| crystal | space group | system | functional | remark | result | experiment |
|---|---|---|---|---|---|---|
| Mg2CdZnO4 | No. 156 | biaxially strained by +2.4% in the (0001) plane | rSCAN | - | mean electron mass 0.29 electron masses | - |
| Sr4TaNbN2O6 | Amm2 | - | r²SCAN | - | median energy of the optical transitions 6.715 eV | - |
| Ga2Al2NAs3 | No. 8 | lattice parameters set to Ga2Al2NP3 values | HSE | - | computed band gap 0.3 eV | - |
| Pb3HgSe4 | No. 1 | - | GGA-PBEsol | doubtful: the gap is so narrow that the bands may be inverted | hole mass (harmonic mean over directions) 0.109 m_e | - |
| Na3ReH6 | No. 225 | - | r²SCAN | - | density of states within about 0.2 eV of the Fermi level 0.408 states/eV per atom; spin polarisation near the Fermi level -100 %; largest spin moment on one atom 1.913 μB | - |
| MoPtAl | No. 65 | - | r²SCAN | - | volume 15 Å³ per atom | - |
| CrZn12 | Im-3 | on the lattice of CrAl12 | r²SCAN | - | density of states within about 0.4 eV of the Fermi level 0.351 states/eV per atom; spin polarisation near the Fermi level 3.66 %; largest spin moment on one atom 3.553 μB | - |
| Zr3Se2Te4 | No. 164 | - | r2SCAN+rVV10 | - | computed band gap 0.0 eV | - |
| Ag2HgSiSTe3 | Cm | - | MS-PBEl | - | volume 30 Å³ per atom | - |
| ordered Sn0.75Si0.25C | No. 187 | - | mBEEF | doubtful: it includes the strain energy of another functional's geometry | energy of formation 1.2 eV per atom | - |
| W3Ru3AgAl | No. 25 | - | HSE | - | energy of formation 0.3 eV per atom | - |
| FeNi3Cu4 | I4/mmm | at 15 GPa | HSE | - | density of states within about 0.2 eV of the Fermi level 0.357 states/eV per atom; spin polarisation near the Fermi level -40.51 %; largest spin moment on one atom 3.234 μB | - |
| GaAl5P5As | No. 156 | - | r²SCAN | - | volume 21 Å³ per atom | - |
| CuZn2AlTe4 | No. 5 | - | SevenNet-0 (machine-learned potential) | - | volume 29 Å³ per atom | - |
| CO2 | No. 60 | - | HSE06+D3 | without LO-TO splitting | top optical phonon 2460 cm⁻¹ | CO2 (alpha-CO2 (cubic), Pa-3): highest zone-centre phonon = 2344 cm⁻¹ (film, 65 K, infrared transmission spectroscopy) |
| Ca2MgAsN | No. 123 | - | HSE | - | lowest optical phonon at the zone centre (negative if imaginary) 44.66 cm⁻¹ | - |